{"formula": "BaGa4Zn3", "sg": "P4/mmm", "xc": "SG4", "volume [Å³/atom]": 19.7}
{"formula": "CdMgSrN2", "sg": "I4mm", "xc": "DFT-r2SCAN", "remark": "without LO-TO splitting", "highest zone-center phonon frequency [cm-1]": 651}
{"formula": "CdAgY4", "sg": "P4/mmm", "case": "with the lattice vectors of Y4AgIn", "xc": "DFT-PBEsol", "density of states within about 0.2 eV of the Fermi level [states/eV per atom]": 1.652, "Drude plasma energy (mean over directions) [eV]": 2.991, "Drude plasma energy (in the basal plane) [eV]": 3.452, "Drude plasma energy (along c) [eV]": 1.731, "resistivity times mean free path, ρλ (mean over directions) [10⁻¹⁶ Ω m²]": 13.74, "resistivity times mean free path, ρλ (in the basal plane) [10⁻¹⁶ Ω m²]": 10.50}
{"formula": "AgYSeS", "sg": "P3m1", "case": "+1% biaxial strain parallel to (0001), zero out-of-plane strain", "xc": "DFT-PBEsol", "energy relative to the unstrained cell [meV/atom]": 2.229, "mean in-plane stress, positive in tension [GPa]": 1.477}
{"formula": "Zr3S4Te2", "sg": "P-3m1", "xc": "r2SCAN+rVV10", "bulk modulus [GPa]": 32}
{"formula": "zinc-blende beryllium monosulfide", "sg": "F-43m", "case": "+1.5% biaxial strain parallel to (110), zero out-of-plane strain", "experiment": "unstrained BeS (F-43m): band gap = 5.5 eV", "xc": "TPSS", "calculated band gap [eV]": 3.27}
{"formula": "SnPbSc2O6", "sg": "R3", "case": "(0001) in-plane biaxial strain of +1%", "xc": "DFT-PBEsol", "lowest optical phonon at the zone centre (negative if imaginary) [cm⁻¹]": 79.17}
{"formula": "ordered Cd0.2Hg0.4Zn0.4Se", "sg": "R3m", "xc": "Stillinger-Weber (force field)", "volume [Å³/atom]": 25.7}
{"formula": "Al5Co", "sg": "I4/mcm", "xc": "DFT-PBEsol", "phonon-limited resistivity at 300 K [μΩ cm]": 33.5}
{"formula": "AuAg", "sg": "Pmma", "xc": "DFT-PBEsol", "remark": "without LO-TO splitting", "highest zone-center phonon frequency [cm-1]": 166}
{"formula": "Zn3Si2GeP6", "sg": "C2", "xc": "DFT-PBEsol", "remark": "doubtful", "mean electronic relative permittivity": 11.57, "long-wavelength refractive index (mean over directions)": 3.402}
{"formula": "MoNi6Al", "sg": "P4/mmm", "xc": "rev-vdW-DF2", "remark": "doubtful: it includes the strain energy of another functional's geometry", "formation energy [eV/atom]": -0.27}
{"formula": "CdNaCs2F6", "sg": "Fm-3m", "case": "(001) in-plane biaxial strain of +1.2%", "xc": "DFT-HSE06", "calculated band gap [eV]": 0.00}
{"formula": "beta-copper tetraiodomercurate", "case": "+3% strain applied along the [001] axis", "experiment": "Cu2HgI4 (I-42m): band gap = 1.96 eV (film, optical measurement)", "xc": "GFN1-xTB (tight binding)", "calculated smallest direct gap [eV]": 2.766}
{"formula": "ordered Ti0.5Hf0.5WN2", "sg": "Pmm2", "xc": "rSCAN", "calculated band gap [eV]": 0.00}
{"formula": "Al3AgSc4", "sg": "I4/mmm", "xc": "r2SCAN+D3(BJ)-ATM", "volume [Å³/atom]": 19.4}
{"formula": "Ga2Al2P3Sb", "sg": "C2", "xc": "DFT-PBEsol", "lowest optical phonon at the zone centre (negative if imaginary) [cm⁻¹]": 86.97}
{"formula": "PtPdS2", "sg": "Pmmm", "xc": "DFT-r2SCAN", "formation energy [eV/atom]": -0.51}
{"formula": "ordered Hf0.25Zr0.25Ti0.5Ge0.5Si1.5", "sg": "C2", "xc": "MS2", "remark": "doubtful: it includes the strain energy of another functional's geometry", "formation energy [eV/atom]": -0.43}
{"formula": "RuCrZrV", "sg": "P4mm", "case": "with the lattice vectors of TaZrCrRu", "xc": "MACE-MPA-0 (machine-learned potential)", "lowest optical phonon at the zone centre (negative if imaginary) [cm⁻¹]": 74.31}
{"formula": "ordered In0.5Al0.25Ga0.25P0.5Sb0.5", "sg": "Pm", "xc": "PET-OMat-S (machine-learned potential)", "lowest optical phonon at the zone centre (negative if imaginary) [cm⁻¹]": 46.45}
{"formula": "vanadium(IV) sulfide", "sg": "R-3m", "case": "(0001) in-plane biaxial strain of -0.8%", "xc": "rVV10", "net magnetic moment [μB/atom]": 0.15}
{"formula": "scandium orthoniobate", "sg": "C2/m", "case": "(001) in-plane biaxial strain of +0.8%", "xc": "r2SCAN+D3(BJ)-ATM", "volume [Å³/atom]": 13.8}
{"formula": "SnAl5", "sg": "Cmmm", "xc": "r2SCAN+D3(BJ)", "density of states within about 0.2 eV of the Fermi level [states/eV per atom]": 0.390}